PBEsol gives CoNi3Si8 (Pm-3m) (+0.75% (001) biaxial strain) (remark: doubtful) a density of states within about 0.4 eV of the Fermi level of 0.175 states/eV per atom.

PBEsol predicts that GeSiO4 (Cmmm) (uniaxial strain ∥ [100]: -1.6%) has a static dielectric constant of 12.0.

MACE-MPA-0 (machine-learned potential) gives W3Ru (Pm-3n) a formation energy of 0.07 eV per atom.

PBE predicts that YNi2Ge2 (I4/mmm) has a density of states within about 0.2 eV of the Fermi level of 0.677 states/eV per atom.

HSEsol gives manganese selenide (MnSe) (P6_3/mmc) a theoretical band gap of 1.51 eV. In experiments on MnSe (NaCl type, Fm-3m), the band gap is 2.5 eV.

PBEsol+D3(BJ) gives InAl5N6 (Cm) (-0.5% uniaxial strain along [100]) a mean electron effective mass of 0.31 electron masses.

r2SCAN gives Sc3GaO6 (R3) (+1.5% (11-20) biaxial strain) (remark: doubtful) a hole mass (harmonic mean over directions) of 1.403 m_e.

PBEsol predicts that SrAg2Si2 (I4/mmm) (-2% (001) biaxial strain) has a volume of 19.1 Å³ per atom. In the lab, unstrained SrAg2Si2 (I4/mmm) shows a volume of 20.11 Å³/atom (diffraction).

HSE06 predicts that a two-dimensional structure of WMoSe4 has an electron affinity of 3.68 eV.

HSE06@PBE gives Ga6P4SbAs (Pm) (-2.4% (001) biaxial strain) a theoretical band gap of 1.04 eV.

LDA gives tellurium dibromide (TeBr2) (P4_2/mnm) (same cell size and shape as TeI2) a theoretical smallest direct gap of 0.310 eV.

SevenNet-l3i5 (machine-learned potential) predicts that MnRu2CoGe2 (P3m1) has a lowest optical phonon at the zone centre (negative if imaginary) of 71.00 cm⁻¹.